{"formula": "NbFeNi2", "sg": "P4/mmm", "xc": "SCAN", "magnetic moment per atom [μ_B/atom]": 0.23}
{"formula": "L10 NiPt", "sg": "P4/mmm, tetragonal", "xc": "DFT-PBEsol", "magnetic moment per atom [μ_B/atom]": 0.50, "experimental value": "Ni0.5Pt0.5 (alloy, Fm-3m): saturation moment per atom = 0.22 μB (average moment per atom)"}
{"formula": "Mn2NbNi4Ta", "sg": "P4/mmm, tetragonal", "case": "periodic 1/1 multilayer", "xc": "DFT-PBEsol", "magnetic moment per atom [μ_B/atom]": 0.56}
{"formula": "LuVCo4", "sg": "F-43m", "xc": "PBEsol+SOC", "remark": "doubtful", "magnetic moment per atom [μ_B/atom]": 0.26}